DFT results

Ga [Cmce, #64], ε_[100] = +0.5%, uniaxial by r²SCAN => mean atomic volume 19.2 Å^3/atom [measured: unstrained Ga (Cmce): volume = 19.59 Å³/atom (diffraction)]
NbGa3 [I4/mmm], +0.75% biaxial strain in the (001) plane by r²SCAN => mean atomic volume 15.9 Å^3/atom [measured: unstrained NbGa3 (I4/mmm): volume = 15.65 Å³/atom (293 K, diffraction)]
ferroelectric NaNO2 by GGA-PBEsol => mean atomic volume 13.3 Å^3/atom [measured: volume = 13.00 Å³/atom (30 K, diffraction)]
YSi2 [P6/mmm, #191] by PET-OMAD-S (machine-learned potential) => mean atomic volume 18.6 Å^3/atom [measured: volume = 17.71 Å³/atom (diffraction)]
Tc [Fm-3m, #225] by GGA-PBE => mean atomic volume 14.4 Å^3/atom [measured: Tc (P63/mmc): volume = 14.30 Å³/atom (diffraction)]
AuPd2In [P-3m1] by DFT-LDA => mean atomic volume 16.2 Å^3/atom
OsSe2 [Pnnm, #58] by PET-OMat-S+D3(BJ) (machine-learned potential) => mean atomic volume 18.5 Å^3/atom [measured: OsSe2 (Pa-3): volume = 17.52 Å³/atom (diffraction)]
GaAl2NP2 [P3m1, #156] by GGA-PBEsol => mean atomic volume 16.9 Å^3/atom